Simulation summary

compound & space group & system & functional & remark & result & experimental value \\
\hline
SrPdO2 & P4/mmm & with the lattice vectors of BaPdO2 & GGA-PBEsol & doubtful & DOS near EF (about ±0.2 eV) 0.608 states/eV per atom & - \\
half-Heusler DyNiSb & - & - & HSE & - & calculated energy band gap 0.0 eV & band gap = 0.13 eV (quoted experiment) \\
Pb3Si & R3m & - & MACE-MPA-0 (machine-learned potential) & - & E_form 0.4 eV per atom & - \\
Li2MgPb & P6_3/mmc & under biaxial strain of +2.4% in the (10-10) plane, other dimensions fixed & GGA-PBEsol & - & energy relative to the unstrained structure 4.589 meV atom⁻¹; average of the two in-plane principal stresses (tension taken as positive) 1.432 GPa & - \\